Simulation summary

[LDA] tetragonal MoSiC2 (P-4m2, no. 115): resistivity times mean free path, ρλ (in the basal plane) = 7.499 10⁻¹⁶ Ω m², resistivity times mean free path, ρλ (along c) = 9.337 10⁻¹⁶ Ω m²
[PBEsol] hexagonal TiB2: volume = 8 Å³ per atom [experimental value: volume = 8.59 Å³/atom (diffraction)]
[MACE-MPA-0 (machine-learned potential)] trigonal AgAlS2 (P3m1, no. 156), +1.5% axial strain along [0001] at fixed cross-section: energy relative to the unstrained cell = 2.031 meV/atom, uniaxial stress, positive in tension = 2.264 GPa
[PET-OMAD-S (machine-learned potential)] tetragonal Ta3HfC4 (P4/mmm, no. 123): elastic constant C44 = 116.2 GPa, Poisson's ratio (Hill average) = 0.263, longitudinal speed of sound in a polycrystal = 5.946 km/s, transverse speed of sound in a polycrystal = 3.370 km/s, elastic Debye temperature = 498.4 K